Simulation summary

KSnF3 (R-3), (10-11) surface, 16.0 Å film by DFT (LDA) -> calculated minimum direct energy gap 3.661 eV
tetragonal magnesium orthotitanate, Pt-on-Mg substitution (6-fold site), 1 in 8 by r2SCAN+D3(BJ) -> substitution energy E_sub 7.28 eV
K4Ag2SbBi (Amm2), neutral K vacancy (site 2 of 2), 32-atom cell by DFT-r2SCAN (remark: doubtful: the moment doesn't fit the electron count, so bands are partly filled on this k-mesh) -> calculated widest band gap in the vicinity of the Fermi level 1.284 eV, calculated HOMO-LUMO gap 0.000 eV
TeAsI (C2/m), Sb substituting for As, 1 in 12 by vdW-DF3-opt2 -> calculated widest band gap in the vicinity of the Fermi level 0.510 eV, calculated HOMO-LUMO gap 0.510 eV
GeS (P3m1), sheet, 2 layers by r2SCAN+rVV10 (remark: doubtful) -> IP 6.48 eV; vs observed: GeS (orthorhombic layered, Pnma): ionisation energy = 5.74 eV (XPS)
PdGeS3 (Cmc21), sheet, 3 layers by DFT (LDA) (remark: doubtful: the cell may not be fully relaxed) -> electron affinity χ 5.00 eV
WMn4Al (F-43m), Fe substituting for Mn, 1 in 16 by DFT-r2SCAN (remark: doubtful: it includes the strain energy of another functional's geometry) -> substitution energy E_sub -0.11 eV
CdLiCs2F6 (Fm-3m) by SevenNet-0 (machine-learned potential) -> cell volume per atom 17.7 Å3/atom
Bi3S4 (R-3m), sheet, 2 layers by rVV10 -> cleaving energy 0.36 J/m2
Cs2GeClBr5 (I4mm) by DFT-r2SCAN -> a 7.589 Å, c 10.82 Å
Zn7Ir3 (P-1), Ni-on-Zn substitution (site 4 of 4), 1 in 21 by SCAN+rVV10 -> density of electronic states g(E) within roughly 0.4 eV on either side of the Fermi level 0.318 states/eV per atom
MnCu2SiSe4 (I-42m) by r2SCAN+rVV10 -> maximum site-projected spin moment 4.404 Bohr magnetons
NiCo2Mo (I-4m2), (100) facet, 7.1 Å film by optB86b-vdW -> electron work function 4.84 eV
Mg3AgZn8 (P3m1), neutral Mg vacancy (next to 3 Ag, 1 Mg and 12 Zn), 36-atom cell, from the pure elements by DFT-PBEsol -> defect formation enthalpy ΔHf 1.31 eV
AlMo2C (R3m), (11-20) facet, 6.0 Å film by HISS (remark: doubtful: it includes the strain energy of another functional's geometry) -> specific surface energy 2.80 J/m2
RuMo2Nb3 (Cmmm) by HISS -> calculated band gap 0.00 eV